Q: What does PET-OMat-S (machine-learned potential) give for Ta2Nb2AsSb3 (Pmm2)?
A: The energy of formation is -0.15 eV/atom.

Q: What does optPBE-vdW give for HfMoS3Te (P3m1)?
A: The volume is 22.5 Å³/atom.

Task: estimate the DFT-PBEsol result for LaMn2Ga2 (I4/mmm) (remark: not the ground state).
Answer: transverse speed of sound in a polycrystal 2.111 km/s and elastic Debye temperature 268.0 K

Task: estimate the SevenNet-l3i5 (machine-learned potential) result for BaO4IBr (Aea2).
Answer: energy of formation -0.92 eV/atom

Task: estimate the hybrid DFT (HSE06) result for MoHf2C3 (P3m1).
Answer: theoretical band gap 0.00 eV

Q: What does DFT (r2SCAN) give for RbK5P2 (P3m1)?
A: The theoretical smallest direct gap is 0.660 eV.

Task: estimate the hybrid DFT (HSE06) result for ZrIrLiAl (F-43m).
Answer: lowest optical phonon at the zone centre (negative if imaginary) 143.3 cm⁻¹

Task: estimate the hybrid DFT (HSE06) result for Sr3Al2As3P (C2) (uniaxially strained by +1.2% along [100]).
Answer: longest distance from As to its first shell of neighbours 2.531 Å and mean transverse strain -0.283 %

Q: What does DFT (r2SCAN) give for tetragonal platinous sulfide (sheared by +0.75% between the [001] and [100] axes)?
A: The energy relative to the unstrained cell is 0.098 meV/atom and the shear stress is 0.215 GPa.

Task: estimate the DFT-PBEsol result for Sn3Si4Ge2C3 (Cm).
Answer: longitudinal speed of sound in a polycrystal 6.129 km/s, transverse speed of sound in a polycrystal 3.601 km/s and elastic Debye temperature 450.5 K

Task: estimate the DFT (r2SCAN) result for ZrTiNbAu (P4mm).
Answer: density of states within about 0.2 eV of the Fermi level 0.998 states/eV per atom

Q: What does DFT (r2SCAN) give for NaAgF4 (I4/mcm)?
A: The energy of formation is -1.89 eV/atom.

Q: What does DFT-PBEsol give for Co3In2Ge (Cmmm)?
A: The volume is 13.7 Å³/atom.

Task: estimate the DFT (LDA) result for hafnon (hafnium(IV) silicate).
Answer: volume 10.4 Å³/atom
Experimentally, it has a volume of 10.73 Å³/atom (diffraction).

Q: What does WC give for CsGaTe2 (P-1) (remark: doubtful: it includes the strain energy of another functional's geometry)?
A: The energy relative to the C2/c structure is 2.88 meV/atom.

Task: estimate the DFT (r2SCAN) result for MgScAu2Si2 (P-6m2).
Answer: energy of formation -0.62 eV/atom